wurtzite CdSe (P63mc), (10-10) facet, 7.4 Å film / rVV10 / calculated bandgap 1.21 eV [expt.: bulk CdSe (hexagonal, P63mc): band gap = 1.7 eV]
CuBiOTe (P4/nmm), neutral O vacancy, 32-atom cell, from the pure elements / r2SCAN meta-GGA (remark: doubtful: it includes the strain energy of another functional's geometry) / energy of formation 3.34 eV
Ge2SiC (P3m1) / DFT-LDA / N(E) within ~0.4 eV of EF 0.187 states/eV per atom
ScTaC2 (R-3m), (11-20) facet, 6.4 Å film / DFT (PBE) / specific surface energy 2.99 J/m2
ordered NaTa0.5Nb0.5O3 (R-3), (11-20) facet, 5.5 Å film / DFT (PBE) / conduction band minimum below the vacuum level 2.46 eV
LaPt2Si2 (P4/nmm), palladium atom occupying a platinum lattice site (4-fold site), 12.5% Pd / r2SCAN+rVV10 / N(E) within ~0.4 eV of EF 0.449 states/eV per atom
ordered In0.25Ga0.75N (P63mc), neutral gallium-on-indium antisite, 48-atom cell, from the pure elements / r2SCAN+rVV10 (remark: doubtful: it includes the strain energy of another functional's geometry) / energy of formation -1.08 eV
SnGeSi (Cm), (010) facet, 6.3 Å film, hydrogen-capped / HSEsol / calculated direct band gap 2.136 eV
NaLiCu2Se2 (P4mm) / PET-OMAD-S (machine-learned potential) / c44 13.99 GPa / Hill-averaged Poisson ratio 0.293
ordered Ga0.5Al0.5 (Aem2), (100) facet, 9.1 Å film / r2SCAN+D3(BJ) (remark: doubtful: it includes the strain energy of another functional's geometry) / specific surface energy 1.00 J/m2
orthorhombic tridymite (SiO2) (C2221) / DFT (PBEsol) / volume per atom 15.2 Å^3/atom [expt.: volume = 15.08 Å³/atom (diffraction)]
Cu2InGaO4 (Pmma), Sn substituting for Ga, 1 in 4 / DFT-LDA / calculated energy of the lowest unoccupied state relative to the highest occupied state 0.000 eV
ordered Ga0.75Al0.25Sb (R3m), neutral vacancy on the antimony sublattice (site 4 of 4), 32-atom cell, from the pure elements / PET-OMat-S (machine-learned potential) / energy of formation 2.75 eV
CoCuSi2 (Pmc21) / DFT (PBEsol) / N(E) within ~0.4 eV of EF 0.314 states/eV per atom
CoP2 (P21/c) / DFT (PBEsol) (remark: doubtful: it includes the strain energy of another functional's geometry) / heat of formation -0.66 eV/atom
Co3S4 (I41/amd), neutral interstitial oxygen, 28-atom cell / WC / N(E) within ~0.4 eV of EF 0.579 states/eV per atom
rock-salt InN (Fm-3m), Si substituting for N, 1 in 16 / DFT (PBEsol) / lattice parameter along the a axis 4.723 Å / average distance from the dopant site to its 6 nearest neighbors 2.520 Å / ΔV_atom/V_atom 4.997 %
Hf2Ti2N4BrCl3 (Pm) / PBE+D3(BJ) / volume per atom 18.5 Å^3/atom
FeSi-type RuSi (P213), (001) facet, 11.7 Å film / SCAN / vacuum work function 4.66 eV
CoCrS2Br2 (Pmm2) / r2SCAN meta-GGA (remark: doubtful: it includes the strain energy of another functional's geometry) / heat of formation -0.82 eV/atom
rutile GeO2 (P42/mnm), (001) surface, 5.8 Å film / PBE0@PBE / calculated bandgap 4.93 eV [expt.: bulk GeO2 (rutile, P42/mnm): band gap = 4.6 eV]
Sr2TiNbO6 (I4/m) / DFT (PBE) / heat of formation -2.98 eV/atom
ordered Mg1.5Zn0.5In (P-62m), (010) facet, 9.9 Å film / PET-MAD-S 1.6 (machine-learned potential) / specific surface energy 0.63 J/m2
NbP (I41md), (110) facet, 8.3 Å film / SCAN / IP 3.97 eV
Li3Zr2Ir3B (R3m), carbon atom occupying a boron lattice site, 1 in 4 / DFT (PBE) / N(E) within ~0.4 eV of EF 0.469 states/eV per atom
CuPt-ordered GaAs0.5Sb0.5, neutral vacancy on the antimony sublattice, 28-atom cell, from the pure elements / DFT (PBEsol) / energy of formation 2.21 eV
ordered W0.5Mo0.5S2 (Pmma), two-dimensional structure, 1 layer / HSE06@PBE / IP 5.99 eV
Ge2AsP, sheet / DFT (PBE) / calculated bandgap 1.52 eV
Ag (Fm-3m) / DFT (PBE) / N(E) within ~0.2 eV of EF 0.274 states/eV per atom / average band velocity magnitude at EF 13.92 10⁵ m/s
Si4C3Ge (P-4m2), neutral F interstitial, 32-atom cell / r2SCAN+SOC / N(E) within ~0.4 eV of EF 0.135 states/eV per atom
wurtzite AlAs (P63mc), (10-10) surface, 14.0 Å film / PBE+D3(BJ) / IP 5.22 eV [expt.: AlAs (F-43m): ionisation energy = 6 eV]
CuMnSb (I-4m2), tin atom occupying an antimony lattice site, 1 in 8 / PET-OMat-S (machine-learned potential) (remark: doubtful) / energy of substitution -0.20 eV